Meep, on r2SCAN with the gap of HSE06 predicts that Li2GaAlSi2 in P-4m2 has a wire-grid extinction ratio (ER) at λ = 365 nm of 52.1 dB and a transmission of the wire grid at 365 nm of 51 %.
r2SCAN meta-GGA predicts that TaSi in Pnma has a cell volume per atom of 15 Å^3/atom.
HSE06 hybrid DFT predicts that Tl$_{2}$Ca$_{2}$O$_{5}$ in Cmc2$_{1}$, No. 36 (temperature: 300) has a component of the lattice thermal conductivity tensor along c at 300 K (DFT-HSE06, BTE) of 2.02 W/(m·K).
HSE06 hybrid DFT gives Sc$_{25}$Pt$_{4}$Au$_{21}$Sn$_{21}$Sb$_{4}$ in R3m, No. 160 a theoretical bandgap energy of 0.4 eV.
r2SCAN meta-GGA predicts that the (201) facet of Cs$_{4}$Al$_{2}$O$_{4}$(O$_{2}$) in P2/m, No. 10 has a γ$_{surf}$ of 0.5 J m⁻².
r2SCAN meta-GGA predicts that Ti$_{3}$C$_{2}$O$_{2}$ in R-3m, No. 166 has a bulk modulus B$_{0}$ of 97 GPa.
r2SCAN meta-GGA predicts that Sr$_{2}$PbTi$_{4}$SnO$_{12}$ in Pmm2, No. 25 has a mass per unit volume of 5.58 g/cc, an energy relative to the most stable decomposition products of 29 meV atom⁻¹ and a cohesive energy E$_{c}$ of 6.10 eV per atom.
r2SCAN+DMFT at 600 K with a fixed double counting, paramagnetic, with an assumed rate for phonons gives CoZn$_{3}$ in P-6m2, No. 187 (double counting: fixed, bands: r2scan, kelvin: 600) (remark: with mostly assumed scattering) a ρ(T = 600 K) calculated within DMFT of 25 μΩ-cm.
r2SCAN meta-GGA predicts that niobium oxynitride (NbON) in Pbca, No. 61 has a high-frequency dielectric constant ε$_{∞}$ (r2SCAN) of 9.70.
r2SCAN meta-GGA predicts that Lu$_{2}$CN in R-3m, No. 166 has a square root of the Fermi-surface average of v_F² of 5.05 10⁵ m/s, an a-axis plasma frequency of 5.06 eV, a plasma frequency ω$_{p}$ along b of 5.06 eV and an intraband plasma frequency for c-axis polarisation of 3.89 eV.
r2SCAN meta-GGA gives Be4Si in I4/m a mass per unit volume of 2.23 g/cc, an energy relative to the most stable decomposition products of 307 meV atom⁻¹, a cohesive energy E$_{c}$ of 3.67 eV per atom and a DOS at E$_{F}$ of 0.30 per eV per atom.
r2SCAN+rVV10 predicts that TlLaTeSe in F-43m, No. 216 has an elastic shear modulus of 19 GPa and a Young's modulus of 49 GPa.
strained cells' stresses (r2SCAN+rVV10) predicts that barium triselenide (BaSe$_{3}$) in P-42$_{1}$m, No. 113 (temperature: 600, bands: hse06, carriers: electrons, doping: 19) has a P-wave modulus M as provided to AMSET of 68 GPa.
HSE06 hybrid DFT gives Ag$_{2}$ZnSiO$_{4}$ in I-4, No. 82 (remark: or more) a smallest HSE06-calculated vertical energy difference between the electron band and the next band near the CB edge of 3 eV.
r2SCAN meta-GGA predicts that CoGaAl in Pnma has a net magnetic moment μ of 0.0 Bohr magnetons per atom.
DFT (PBEsol) predicts that Sn$_{5}$SiO$_{3}$ in P2$_{1}$, No. 4 has a mass per unit volume of 4.99 g/cc, an energy relative to the most stable decomposition products of 104 meV atom⁻¹ and a DOS at E$_{F}$ of 0.01 per eV per atom.
Boltzmann equation in PET-OMat, on a structure that the potential relaxed and DFT didn't gives KVO$_{2}$ in R-3m, No. 166 (temperature: 300) a direction-averaged lattice thermal conductivity at 300 K from the phonon BTE with a machine-learning interatomic potential of 5.52 W/(m·K), a phonon thermal conductivity in the direction of highest conductivity at 300 K from Boltzmann transport calculations with an ML potential of 5.93 W/(m·K), a lowest directional lattice thermal conductivity at 300 K from the Boltzmann transport equation with a machine-learning interatomic potential of 4.69 W/(m·K), a ratio of κ$_{L}$ along the most conductive direction to that along the least conductive at 300 K (Boltzmann transport, ML interatomic potential) of 1.26, a mean lattice contribution to the thermal conductivity at 300 K with all elements monoisotopic (Boltzmann equation, machine-learnt potential) of 5.54 W/(m·K) and an average fractional linewidth Γ/ω at T = 300 K from the phonon BTE with an ML potential of 4.25 %.
r2SCANh predicts that magnesium tungstate (MgWO$_{4}$) in C2/m, No. 12 has a cell volume per atom of 13 Å^3/atom. When MgWO4 (P2/c) is measured, the volume is 11.00 Å³/atom (diffraction).
r2SCAN meta-GGA gives the (112) surface of CaIn2S4 in Cccm a γ$_{surf}$ of 0.3 J m⁻².
r2SCAN meta-GGA gives the (10-10) facet of Sr$_{3}$PbO in P6$_{3}$/mmc, No. 194 a γ$_{surf}$ of 0.8 J m⁻².
r2SCAN meta-GGA gives ditantalum boride (Ta$_{2}$B) in P4$_{2}$/mnm, No. 136 a ΔH$_{f}$ of -0.4 eV per atom.
r2SCAN+U predicts that Li$_{4}$WO$_{5}$ in I4, No. 79 has a cell volume per atom of 9 Å^3/atom.
r2SCAN meta-GGA gives LaNiSn2 in Cmcm a net magnetic moment μ of 0.0 Bohr magnetons per atom.
r2SCAN meta-GGA gives CaMo5O8 in P21/c a mass per unit volume of 6.70 g/cc and a cohesive energy E$_{c}$ of 5.92 eV per atom.